Simulation summary

We ran r²SCAN on CuSiO₃ (space group Pmma) (remark: not the ground state) and found that its highest spin moment of any atom is 0.719 μB.
We ran HSE12s on orthorhombic LuFeO₃ and found that its highest spin moment of any atom is 4.288 μB. Measurements on LuFeO3 (P63cm) find an ordered moment of 2.84 μB (for Fe, 6 K, neutron diffraction).
We ran r²SCAN on a Ba₂TbNbO₆(100) slab (space group I4/m) (11.9 Å thin film) and found that its highest spin moment of any atom is 5.860 μB.
We ran r²SCAN on tin incorporated on the chromium sublattice (Sn_{Cr}) in Cr₂Si₂O₇ (space group C2/m) (1 out of 6) (remark: not the ground state) and found that its highest spin moment of any atom is 2.578 μB.
We ran HSE06 on iridium incorporated on the strontium sublattice (Ir_{Sr}) (6-fold site) in Sr₃SiO₅ (space group P4/ncc) (1 out of 12) (remark: doubtful: differences from other cells or methods may come from unequal k-meshes, smearings or other settings) and found that its highest spin moment of any atom is 0.655 μB.
When AgMnBr₃ (space group C2/m) is calculated with mTASK, the highest spin moment of any atom is 4.666 μB.
We ran r2SCAN+SOC on Li2UTe3 (space group C2/m) and found that its highest spin moment of any atom is 2.116 μB and its maximum absolute local orbital moment is 1.208 μB.
We ran PBEsol+SOC on a LiGdO₂(001) slab (space group Pnma) (7.9 Å thin film) and found that its highest spin moment of any atom is 6.738 μB and its maximum absolute local orbital moment is 0.025 μB.
When Ca₃Co₂O₆ (space group R3̄c) is calculated with r2SCAN+rVV10, the highest spin moment of any atom is 2.909 μB. When it is measured, the ordered moment is 5.25 μB (trigonal, single crystal, for Co, magnetometry).
We ran HSE12s on a thin film exposing the (101) face of EuAgSeF (t ≈ 11 Å, outermost Se atoms replaced with Te) and found that its highest spin moment of any atom is 6.896 μB.
We ran GGA-PBEsol on a thin film exposing the (100) face of Ir₂CoNi (t ≈ 7 Å, outermost Co atoms replaced with Fe) and found that its highest spin moment of any atom is 2.924 μB.
When tin incorporated on the boron sublattice (Sn_{B}) in Be₂BO₃F (space group R3̄c) (1 out of 6) is calculated with GGA-PBEsol (remark: doubtful: two programs disagree under PBEsol), the highest spin moment of any atom is 0.133 μB.